Calculated properties

Q: What does r2SCAN+D3(BJ)-ATM give for Hf3Nb3Sn2 (R32) (superlattice, 1/1 stacking)?
A: The volume is 20 Å³/atom.

Task: estimate the PET-OMat-S (machine-learned potential) result for Nb2PN (P63/mmc).
Answer: volume 14 Å³/atom

Q: What does SevenNet-l3i5+D3(BJ) (machine-learned potential) give for M-type LuTaO4?
A: The volume is 12 Å³/atom.
When LuTaO4 (P2/c) is measured, the volume is 11.92 Å³/atom (diffraction).

Task: estimate the PET-OMat-S (machine-learned potential) result for FeNiGe2 (P6/mmm) (superlattice, 1/1 stacking).
Answer: volume 14 Å³/atom